SevenNet-l3i5 (machine-learned potential) run on In2PSb in R3m (remark: without LO-TO splitting) finished: maximum zone-center phonon frequency (no LO-TO splitting) = 296 cm-1
rev-vdW-DF2 run on GeMoS2Se2 in Cm finished: cell volume per atom = 21.0 Å^3/atom
GGA-PBEsol run on rock-salt CsCl in Fm-3m, -1% biaxial strain in the (001) plane finished: cell volume per atom = 40.4 Å^3/atom [measured: unstrained CsCl (Fm-3m): volume 43.24 Å³/atom (diffraction)]
optB88-vdW run on IrNiSi2 in Pmm2 finished: density of states N(E) averaged over approximately E_F ± 0.2 eV = 0.281 states/eV per atom, average Fermi velocity = 5.491 10⁵ m/s
HSE06 hybrid DFT run on TiSi2O6 in C222 finished: calculated band gap = 6.15 eV
GGA-PBE run on WFe2Al in Fm-3m (remark: not the ground state) finished: total magnetic moment per atom = 0.23 μB/atom
rVV10 run on B4N3Sb in Amm2 finished: cell volume per atom = 15.4 Å^3/atom
r2SCAN meta-GGA run on Sc2GaN3 in Immm, at 20 GPa finished: calculated band gap = 1.19 eV
r2SCAN meta-GGA run on RuIr5 in C2/m, -1.2% uniaxial strain along [001] finished: density of states N(E) averaged over approximately E_F ± 0.2 eV = 0.808 states/eV per atom, E_strain = 4.021 meV/atom, tension-positive uniaxial stress = -7.772 GPa
HSE06@PBE run on alpha-Si3N4 in P31c finished: calculated band gap = 6.13 eV [measured: optical gap 5.6 eV (powder, diffuse reflectance edge)]
GGA-PBE run on hexagonal Co2Ge in P6_3/mmc finished: density of states N(E) averaged over approximately E_F ± 0.2 eV = 1.110 states/eV per atom
SevenNet-0 (machine-learned potential) run on EuScMn4P4 in P2/m finished: Hill shear modulus = 49.90 GPa, E_VRH = 126.5 GPa, Hill-averaged Poisson ratio = 0.268, longitudinal acoustic velocity (polycrystalline average) = 5.299 km/s, shear sound speed (polycrystalline) = 2.984 km/s, Debye temperature from elastic constants = 392.1 K
r2SCAN meta-GGA run on CaSrO4 in I422 finished: wavenumber of the lowest-lying optical phonon at the Brillouin zone centre (negative if imaginary) = 171.5 cm-1
DFT-LDA run on Ga4P3As in P-4m2, -0.8% biaxial strain in the (001) plane finished: ε_⊥ (normal to the (001) plane) = 0.702 %
optB88-vdW run on YLuAl2O6 in P-3m1 finished: directionally averaged hole effective mass (harmonic mean) = 1.259 m_e
r2SCAN meta-GGA run on GaAl3N4 in Pmm2 finished: cell length a = 3.301 angstrom, cell length b = 4.260 angstrom, lattice parameter c = 5.719 angstrom, ρ = 4.268 g/cm³, average nearest-neighbor distance ⟨d_NN⟩ = 1.895 angstrom
TPSS run on WMo3 in Pmma, +3.6% uniaxial strain along [001], other dimensions held finished: density of states N(E) averaged over approximately E_F ± 0.2 eV = 0.580 states/eV per atom
GGA-PBE run on NaLiTe2 in P63/mmc, +1.5% biaxial strain in the (0001) plane, other dimensions held (remark: doubtful) finished: density of states N(E) averaged over approximately E_F ± 0.2 eV = 0.073 states/eV per atom
GGA-PBE run on CoAl in R-3m, R-3m order finished: cell length a = 2.715 angstrom, lattice parameter c = 11.69 angstrom, ρ = 5.739 g/cm³, average nearest-neighbor distance ⟨d_NN⟩ = 2.500 angstrom [measured: CoAl (Pm-3m): density 6.04 g/cm³]
r2SCAN meta-GGA run on AuScTe2 in P-3m1 finished: ρ = 7.942 g/cm³, average nearest-neighbor distance ⟨d_NN⟩ = 2.961 angstrom, cell length a = 4.248 angstrom, lattice parameter c = 6.651 angstrom, mean Sc-site bond distance (CN = 6) = 2.959 angstrom
GW (G₀W₀@PBE) run on wurtzite LiCl, +3% shear strain between [0001] and [11-20] finished: calculated band gap = 8.89 eV [measured: unstrained LiCl (NaCl structure, Fm-3m): band gap 9.4 eV]
GGA-PBEsol run on MnCoPt6 in Pmm2 finished: E_f = -0.11 eV atom⁻¹
MACE-MPA-0 (machine-learned potential) run on ZrSiO in P4/nmm finished: c44 = 107.7 GPa, Hill-averaged Poisson ratio = 0.277, longitudinal acoustic velocity (polycrystalline average) = 8.014 km/s, shear sound speed (polycrystalline) = 4.454 km/s, Debye temperature from elastic constants = 622.5 K
GGA-PBE run on GaAlP2 in R3m (remark: without LO-TO splitting) finished: maximum zone-center phonon frequency (no LO-TO splitting) = 426 cm-1
GGA-PBEsol run on Ga3Al5N8 in P3m1, P3m1 order with 25% unlike pairs finished: cell length a = 3.138 angstrom, lattice parameter c = 20.26 angstrom, ρ = 4.383 g/cm³, average nearest-neighbor distance ⟨d_NN⟩ = 1.907 angstrom
AM05 run on GeSi2 in P-3m1, +2% biaxial strain in the (0001) plane finished: directionally averaged hole effective mass (harmonic mean) = 0.219 m_e
rev-vdW-DF2 run on MgBr2 in P-3m1 finished: cell volume per atom = 26.6 Å^3/atom
WC run on ZnSnS2 in R-3m finished: E_f = -0.62 eV atom⁻¹
PBE+D3(BJ) run on rhombohedral Sb in R-3m (remark: doubtful) finished: density of states N(E) averaged over approximately E_F ± 0.4 eV = 0.186 states/eV per atom
HSE06@PBE run on Cs2Na2OBr2 in I4/mmm finished: calculated band gap = 2.39 eV
optB88-vdW run on SnReS4 in P-6m2 finished: E_f = -0.26 eV atom⁻¹
GFN1-xTB (tight binding) run on cubic VC finished: K_0 = 215 GPa